TiMoN2 (P3m1) was studied in GGA-PBE, where its mean atomic volume equals 12.0 A^3/atom.

Within PET-OMAD-S (machine-learned potential), tetragonal TiCoCuAl (P4mm, #99) (under uniaxial strain of -0.5% in the [100] direction) is found to have a mean atomic volume of 12.6 A^3/atom.

hexagonal graphite (C) (biaxially strained by +1% in the (0001) plane) was studied in r2SCAN+rVV10, where its a-axis lattice constant equals 2.482 Å, its c-axis length equals 6.687 Å, its mass per unit volume equals 2.236 g/cm3, its avg. NN distance r_NN equals 1.433 Å, its minimum first-shell distance around C equals 1.433 Å and its maximum first-shell C–neighbour separation r_max equals 1.433 Å. In experiments on unstrained C (graphite, hP4, P63/mmc), a = 2.461, c = 6.709 Å (298 K). In experiments on unstrained C (pyrolytic graphite, P63/mmc), the density is 2.2 g/cm³ (298 K).

vacancy-ordered double perovskite Cs2TeCl6 (Fm-3m) (-2% biaxial strain in the (001) plane) was studied in r2SCAN meta-GGA (remark: doubtful), where its hole conductivity effective mass (directional harmonic mean) equals 1.951 mₑ.

Within GGA-PBE, orthorhombic CsB2C6 (Amm2, #38) (under uniaxial strain of +0.8% in the [010] direction) (remark: doubtful: the k-mesh, or the interpolation on it, may be too coarse) is found to have a density of electronic states g(E) within roughly 0.2 eV on either side of the Fermi level of 0.236 states/eV per atom.

tetragonal ordered KCl0.5Br0.5 (P4/mmm, #123) was studied in MACE-MPA-0 (machine-learned potential), where its G_VRH equals 7.70 GPa, its Young's modulus (Voigt–Reuss–Hill average) equals 19.92 GPa, its elastic stiffness coefficient c11 equals 43.91 GPa, its elastic stiffness coefficient c12 equals 1.88 GPa, its elastic stiffness coefficient c13 equals 2.30 GPa and its elastic stiffness coefficient c33 equals 44.28 GPa.

hexagonal Zr3Al3C5 (P63/mmc, #194) (under 3 GPa pressure) was studied in PET-OMat-S (machine-learned potential), where its mean atomic volume equals 12.1 A^3/atom.

trigonal CrTiVN3 (P-3m1, #164) was studied in GGA-PBEsol, where its mass per unit volume equals 6.084 g/cm3, its avg. NN distance r_NN equals 2.054 Å, its a-axis lattice constant equals 2.944 Å, its c-axis length equals 14.03 Å and its mean distance between the vanadium site and the 6 closest atoms equals 2.058 Å.

Within HSE06@PBE, monoclinic HfSSe (P21/m, #11) is found to have a theoretical band gap of 1.54 eV.

CoAg3 (Pmm2) (-3% uniaxial strain along [100]) was studied in EAM (force field), where its mean atomic volume equals 15.6 A^3/atom.

Within mBJ, hexagonal Y4P2O3 (P-6m2, #187) is found to have a theoretical band gap of 0.00 eV.

YLuTa2O8 (P2) was studied in MACE-MPA-0 (machine-learned potential) (remark: without LO-TO splitting), where its highest-frequency Γ mode without LO–TO splitting equals 783 cm^-1.

tetragonal In2Se (I4/mmm, #139) was studied in GGA-PBEsol (remark: doubtful), where its c-axis length equals 6.503 Å.

Within MACE-MPA-0 (machine-learned potential), monoclinic SbGaNP (Pm, #6) (under uniaxial strain of -0.75% in the [001] direction) is found to have a strain energy per atom of 0.150 meV atom⁻¹ and a uniaxial stress (+ tensile, − compressive) of -0.319 GPa.

Within r2SCAN meta-GGA, monoclinic Sn2Ge3SSe4 (Cm, #8) (biaxially strained by -1% in the (001) plane) is found to have a maximum first-shell Ge–neighbour separation r_max of 3.411 Å and a relative change in the (001) interplanar spacing of 0.856 %.

Within Stillinger-Weber (force field), Cd4SSeTe2 (R3m) is found to have a frequency of the lowest Γ-point optical mode (negative values denote imaginary frequencies) of 41.76 cm^-1.

W2MoReS8 (Pmm2) was studied in GFN1-xTB (tight binding) (remark: doubtful: it relaxed to a cell whose proportions differ from the given one's by over 8%), where its density of electronic states g(E) within roughly 0.4 eV on either side of the Fermi level equals 0.217 states/eV per atom, its G_VRH equals 25.17 GPa and its Young's modulus (Voigt–Reuss–Hill average) equals 65.66 GPa.

Ruddlesden-Popper Sr2SnO4 (I4/mmm, #139) (biaxially strained by -1.2% in the (100) plane) was studied in GGA-PBEsol, where its theoretical min. direct gap equals 3.345 eV. In the lab, unstrained Sr2SnO4 (Cmce) shows an optical gap of 4.6 eV (roughly, at an unstated temperature, by optical absorption).

Within PET-OMAD-S (machine-learned potential), monoclinic YInGa2O6 (Cm, #8) (under uniaxial strain of +1.2% in the [100] direction) is found to have a mean atomic volume of 12.3 A^3/atom.

Within GGA-PBEsol, rhombohedral Zr3Si3N8 (R3, #146) (biaxially strained by +2.4% in the (0001) plane) is found to have a relative change in the (0001) interplanar spacing of -1.153 %.

A sheet of BiSbS3 (-0.8% biaxial strain in its plane) was studied in WC, where its theoretical min. direct gap equals 1.209 eV.

Within HSE06@PBE, rhombohedral AlB5N6 (R32, #155) is found to have a theoretical band gap of 5.19 eV.

Within GGA-PBEsol, tetragonal LaOCl (P4/nmm, #129) is found to have a theoretical min. direct gap of 4.430 eV.

Within GGA-PBE, orthorhombic Mg3Er2Co2 (Pnma, #62) is found to have a ΔH_f of -0.09 eV per atom.

Within MACE-MPA-0 (machine-learned potential), orthorhombic HfTaSi2 (Pmmm, #47) is found to have a K_0 of 144 GPa.

trigonal ordered CdS0.5Se0.5 (P3m1, #156) (under 1 GPa pressure) was studied in PBE+D4, where its theoretical band gap equals 0.76 eV.

orthorhombic HfVB2 (Pmn21, #31) was studied in r2SCAN meta-GGA, where its mean atomic volume equals 11.0 A^3/atom.

Within AM05, cubic PtH (Fm-3m, #225) is found to have a density of electronic states g(E) within roughly 0.2 eV on either side of the Fermi level of 0.257 states/eV per atom and an avg. Fermi velocity v_F of 7.476 10⁵ m/s.

Within GGA-PBE, tetragonal perovskite SrRuO3 (I4/mcm, #140) is found to have a density of electronic states g(E) within roughly 0.2 eV on either side of the Fermi level of 0.437 states/eV per atom, a spin polarization near E_F of -35.99 % and a largest on-site spin moment of 1.316 μB. Measurements on SrRuO3 (Pnma) find an ordered moment of 1.4 μB (for Ru, at a low temperature, by neutron diffraction, on a powder).

Within GGA-PBEsol, rhombohedral Sc2In2Al3N7 (R3m, #160) (biaxially strained by -1% in the (0001) plane) is found to have a conduction-band effective mass of 0.51 mₑ.

Hf2VO6 (P-3m1) was studied in HSE03, where its theoretical band gap equals 0.00 eV.

Within GGA-PBE, a sheet of SnBrI (on the lattice of PbBrI) is found to have a theoretical min. direct gap of 2.604 eV.